{"formula": "indium monosulfide", "sg": "I4/mcm, #140", "xc": "optB86b-vdW", "volume [Å³ per atom]": 24.9, "measured": "InS (Pnnm): volume = 23.29 Å³/atom (diffraction)"}
{"formula": "VMnP", "sg": "P4/nmm", "xc": "PET-OMat-S (machine-learned potential)", "volume [Å³ per atom]": 12.2}
{"formula": "hafnium titanate", "sg": "I4_1md, #109", "xc": "MACE-MPA-0 (machine-learned potential)", "volume [Å³ per atom]": 11.7}
{"formula": "KNaBaSnO4", "sg": "P-1, #2", "xc": "MACE-MPA-0 (machine-learned potential)", "volume [Å³ per atom]": 17.4}
{"formula": "FeS", "sg": "P4/nmm", "xc": "PBE+D3(BJ)", "volume [Å³ per atom]": 15.5, "measured": "volume = 17.03 Å³/atom (298 K, diffraction)"}
{"formula": "Ta3Co8Al", "sg": "C2/m", "xc": "MACE-MPA-0 (machine-learned potential)", "volume [Å³ per atom]": 12.4}
{"formula": "Ti5Ni3Si8", "sg": "Pm", "xc": "GGA-PBEsol", "volume [Å³ per atom]": 13.4}
{"formula": "HfPbGeSiO8", "sg": "P-1, #2", "xc": "r²SCAN", "volume [Å³ per atom]": 10.8}